Compound, Space group, Case, Functional, Result, experiment
Ti2N2O, Cmc2_1, -, PBEsol, G_VRH 28.02 GPa; isotropic Young's modulus in the Voigt–Reuss–Hill (VRH) scheme 77.07 GPa; νH 0.376; polycrystalline longitudinal sound velocity 7.012 km s⁻¹; transverse elastic wave velocity in the polycrystal 3.131 km s⁻¹, -
In2CS, R3m, -, SevenNet-0 (machine-learned potential), G_VRH 28.19 GPa; isotropic Young's modulus in the Voigt–Reuss–Hill (VRH) scheme 75.00 GPa; elastic stiffness constant C11 141.2 GPa; elastic stiffness constant C12 69.17 GPa; elastic stiffness constant C13 38.93 GPa; elastic stiffness constant C33 103.8 GPa, -
InAlPSb, P-4m2, -, PBEsol, G_VRH 29.55 GPa; isotropic Young's modulus in the Voigt–Reuss–Hill (VRH) scheme 76.13 GPa; elastic stiffness constant C11 107.3 GPa; elastic stiffness constant C12 27.39 GPa; elastic stiffness constant C13 45.97 GPa; elastic stiffness constant C33 85.36 GPa, -
Li2NbVO6 (lithium niobium vanadium oxide), R3, -, SevenNet-l3i5 (machine-learned potential), G_VRH 28.01 GPa; isotropic Young's modulus in the Voigt–Reuss–Hill (VRH) scheme 74.52 GPa; elastic stiffness constant C11 175.5 GPa; elastic stiffness constant C12 84.37 GPa; elastic stiffness constant C13 20.54 GPa; elastic stiffness constant C33 104.1 GPa, -
InGa5P6 (indium gallium phosphide), P3m1, -, GFN1-xTB (tight binding), G_VRH 37.44 GPa; isotropic Young's modulus in the Voigt–Reuss–Hill (VRH) scheme 95.51 GPa; elastic stiffness constant C11 123.6 GPa; elastic stiffness constant C12 47.79 GPa; elastic stiffness constant C13 36.10 GPa; elastic stiffness constant C33 151.8 GPa, -
GaAs, P63/mmc, -, GFN1-xTB (tight binding), G_VRH 15.26 GPa; isotropic Young's modulus in the Voigt–Reuss–Hill (VRH) scheme 42.47 GPa; energy relative to zinc blende 255.2 meV atom⁻¹; νH 0.392; polycrystalline longitudinal sound velocity 3.756 km s⁻¹; transverse elastic wave velocity in the polycrystal 1.586 km s⁻¹, "GaAs (F-43m): shear modulus = 46.6 GPa, Young's modulus = 119 GPa (single crystal), longitudinal speed of sound = 5.24 km/s, transverse speed of sound = 3.35 km/s (single crystal, 300 K, piezoelectrically active shear mode); GaAs (sphalerite, F-43m): Poisson's ratio = 0.29"
PtHf4C4Sn, P3m1, -, PET-OMat-S (machine-learned potential), G_VRH 29.30 GPa; isotropic Young's modulus in the Voigt–Reuss–Hill (VRH) scheme 81.58 GPa; elastic stiffness constant C11 166.7 GPa; elastic stiffness constant C12 94.93 GPa; elastic stiffness constant C13 106.3 GPa; elastic stiffness constant C33 194.4 GPa, -
corundum-type In2O3, R-3c, -, PBE, G_VRH 59.31 GPa; isotropic Young's modulus in the Voigt–Reuss–Hill (VRH) scheme 157.2 GPa; elastic stiffness constant C11 257.3 GPa; elastic stiffness constant C12 133.0 GPa; elastic stiffness constant C13 98.89 GPa, "In2O3 (phase not stated): Young's modulus = 160.03 GPa (film, 298 K, crystallised by plasma bombardment at -800 V bias, on glass, 30 nm indentation depth, nanoindentation)"
In5P4As, I-4, -, GFN1-xTB (tight binding), G_VRH 22.35 GPa; isotropic Young's modulus in the Voigt–Reuss–Hill (VRH) scheme 60.11 GPa; elastic stiffness constant C11 89.38 GPa; elastic stiffness constant C12 49.44 GPa; elastic stiffness constant C13 54.49 GPa; elastic stiffness constant C33 85.16 GPa, -
InGaP2 (indium gallium phosphide), R3m, lattice parameters set to InGaAs2 values, r2SCAN, G_VRH 38.00 GPa; isotropic Young's modulus in the Voigt–Reuss–Hill (VRH) scheme 88.39 GPa; elastic stiffness constant C11 96.11 GPa; elastic stiffness constant C12 18.69 GPa; elastic stiffness constant C13 13.01 GPa, -
SrFePt, Imma, -, PET-OMat-S (machine-learned potential), G_VRH 40.10 GPa; isotropic Young's modulus in the Voigt–Reuss–Hill (VRH) scheme 104.5 GPa, -
Nb3CP2, P-3m1, -, MACE-MPA-0 (machine-learned potential), G_VRH 69.80 GPa; isotropic Young's modulus in the Voigt–Reuss–Hill (VRH) scheme 182.7 GPa; elastic stiffness constant C11 268.2 GPa; elastic stiffness constant C12 90.80 GPa; elastic stiffness constant C13 129.3 GPa; elastic stiffness constant C33 203.2 GPa, -
MgCdGa4O8 (magnesium cadmium gallium oxide), F-43m, -, LDA, G_VRH 66.59 GPa; isotropic Young's modulus in the Voigt–Reuss–Hill (VRH) scheme 178.2 GPa; elastic stiffness constant C11 233.1 GPa; elastic stiffness constant C12 158.4 GPa; elastic stiffness constant C44 98.04 GPa, -
Ti3Mo3SiGe2, P-62m, -, PET-OMat-S (machine-learned potential), G_VRH 73.51 GPa; isotropic Young's modulus in the Voigt–Reuss–Hill (VRH) scheme 193.1 GPa; elastic stiffness constant C11 288.5 GPa; elastic stiffness constant C12 142.7 GPa; elastic stiffness constant C13 118.8 GPa; elastic stiffness constant C33 232.8 GPa, -
Hf3Ru2, P63/m, -, PBE, G_VRH 32.42 GPa; isotropic Young's modulus in the Voigt–Reuss–Hill (VRH) scheme 90.56 GPa; elastic stiffness constant C11 184.4 GPa; elastic stiffness constant C12 136.1 GPa; elastic stiffness constant C13 111.4 GPa; elastic stiffness constant C33 228.2 GPa, -
HfVSiGe, Pmm2, -, PET-OMAD-S (machine-learned potential), G_VRH 43.52 GPa; isotropic Young's modulus in the Voigt–Reuss–Hill (VRH) scheme 117.9 GPa, -
ZrSiC2, P63mc, -, PET-MAD-S 1.6 (machine-learned potential), G_VRH 68.77 GPa; isotropic Young's modulus in the Voigt–Reuss–Hill (VRH) scheme 180.0 GPa; elastic stiffness constant C11 271.0 GPa; elastic stiffness constant C12 81.32 GPa; elastic stiffness constant C13 92.94 GPa; elastic stiffness constant C33 347.8 GPa, -
Pt3Ni3GeSi2, Pm, -, MACE-MPA-0 (machine-learned potential), G_VRH 41.83 GPa; isotropic Young's modulus in the Voigt–Reuss–Hill (VRH) scheme 116.4 GPa, -
GeZr2O6, C222, -, SevenNet-l3i5 (machine-learned potential), G_VRH 14.43 GPa; isotropic Young's modulus in the Voigt–Reuss–Hill (VRH) scheme 40.49 GPa, -
NaCl-type aluminum monophosphide, -, -, PET-OMAD-S (machine-learned potential), G_VRH 47.07 GPa; isotropic Young's modulus in the Voigt–Reuss–Hill (VRH) scheme 124.3 GPa; energy difference ΔE with respect to the wurtzite phase 198.0 meV atom⁻¹; νH 0.320; polycrystalline longitudinal sound velocity 7.662 km s⁻¹; transverse elastic wave velocity in the polycrystal 3.941 km s⁻¹, -
Ta4CoAl7 intermetallic, Imm2, -, MACE-MPA-0 (machine-learned potential), G_VRH 60.48 GPa; isotropic Young's modulus in the Voigt–Reuss–Hill (VRH) scheme 160.9 GPa, -
Hg5S4Se, Imm2, -, Stillinger-Weber (force field), G_VRH 22.99 GPa; isotropic Young's modulus in the Voigt–Reuss–Hill (VRH) scheme 61.69 GPa; νH 0.341; polycrystalline longitudinal sound velocity 3.493 km s⁻¹; transverse elastic wave velocity in the polycrystal 1.714 km s⁻¹; Debye temperature ΘD from the average sound velocity 194.3 K, -
HfMoC (hafnium molybdenum carbide), P3m1, -, SevenNet-l3i5 (machine-learned potential), G_VRH 81.47 GPa; isotropic Young's modulus in the Voigt–Reuss–Hill (VRH) scheme 216.8 GPa; elastic stiffness constant C11 314.8 GPa; elastic stiffness constant C12 127.7 GPa; elastic stiffness constant C13 173.8 GPa; elastic stiffness constant C33 360.3 GPa, -
Ga4Se3S, Pm, -, SevenNet-l3i5+D3(BJ) (machine-learned potential), G_VRH 15.09 GPa; isotropic Young's modulus in the Voigt–Reuss–Hill (VRH) scheme 39.42 GPa; νH 0.306, -